Computed values

* MgCaPt2Al2 (P-3m1): r2SCAN meta-GGA volume 19.0 Å³/atom
* Sn2Ge3S2Se3 (R3m), -1.5% uniaxial strain along [0001]: r2SCAN meta-GGA volume 24.4 Å³/atom
* low cristobalite (SiO2), [001] axis strained uniaxially by +2%: r2SCAN meta-GGA volume 14.7 Å³/atom; vs experiment: unstrained SiO2 (P41212): volume = 14.27 Å³/atom (296 K, diffraction)
* CdHg5Se2Te4 (Cm): MACE-MPA-0 (machine-learned potential) volume 34.9 Å³/atom
* KNaLiP (R3m): OFR2 volume 25.7 Å³/atom
* MgSnF6 (R-3): r2SCAN-L volume 13.0 Å³/atom
* Sb2SeSTe (Cc): vdW-DF3-opt1 volume 29.1 Å³/atom
* Sc3Al2AgSe8 (R3m): PET-MAD-S 1.6 (machine-learned potential) volume 23.8 Å³/atom
* Ag3ZrF7 (Cm): r2SCAN meta-GGA volume 14.5 Å³/atom
* antiperovskite Mg3NSb: DFT (PBEsol) volume 16.3 Å³/atom
* CaSO2 (Aea2): HSE06 hybrid DFT volume 14.4 Å³/atom
* NbNiGe (P4/nmm): DFT (PBEsol) volume 14.0 Å³/atom
* ordered AlAs0.5Sb0.5 (P3m1), -0.5% biaxial strain parallel to (0001): LDA+SOC volume 25.3 Å³/atom
* MgInGa4S8 (F-43m): HSE12s volume 19.8 Å³/atom
* TiV2Ga3 (Cmmm), [010] axis strained uniaxially by -1.2%: HSE06 hybrid DFT volume 14.2 Å³/atom
* Ta3Mn2Fe (P4/mmm): MACE-MPA-0 (machine-learned potential) volume 14.3 Å³/atom
* Rh2In2Sn (P-3m1), +1.5% biaxial strain in the (0001) plane: optB86b-vdW volume 19.6 Å³/atom
* Na2PtIBr5 (P1): r2SCAN+D3(BJ) volume 28.9 Å³/atom
* YWN3 (Pm), +2.4% biaxial strain parallel to (001): r2SCAN meta-GGA volume 15.7 Å³/atom
* Al3NAs2 (I-4m2), [110] axis strained uniaxially by -0.75%: r2SCAN meta-GGA volume 17.7 Å³/atom
* Rb2IBrF2 (Cmcm): HISS volume 28.9 Å³/atom
* CsKAs2O4 (C2): DFT-LDA volume 18.8 Å³/atom
* YMnRuP2 (I-4m2): DFT (PBEsol) volume 14.6 Å³/atom
* BaCu3O4 (Cmmm): MACE-MPA-0 (machine-learned potential) volume 15.6 Å³/atom; vs experiment: volume = 14.97 Å³/atom (diffraction)
* CuHg2BS4 (I-4): vdW-DF3-opt1 volume 19.0 Å³/atom
* CaZnPN (P4/nmm): DFT-LDA volume 14.8 Å³/atom
* YC (Cmcm): MACE-MPA-0 (machine-learned potential) volume 16.2 Å³/atom
* Cu3Sb (I4/mmm): MS-PBEl volume 14.3 Å³/atom
* hcp Pd (P63/mmc): DFT (PBEsol) volume 14.6 Å³/atom; vs experiment: Pd (Fm-3m): volume = 14.71 Å³/atom (diffraction)
* Sn2SSeTe2 (C2): vdW-DF3-opt1 volume 30.2 Å³/atom
* Y2RhGa3 (Cm): DFT (PBEsol) volume 19.1 Å³/atom
* CoCu7 (Fmmm): EAM (force field) volume 11.7 Å³/atom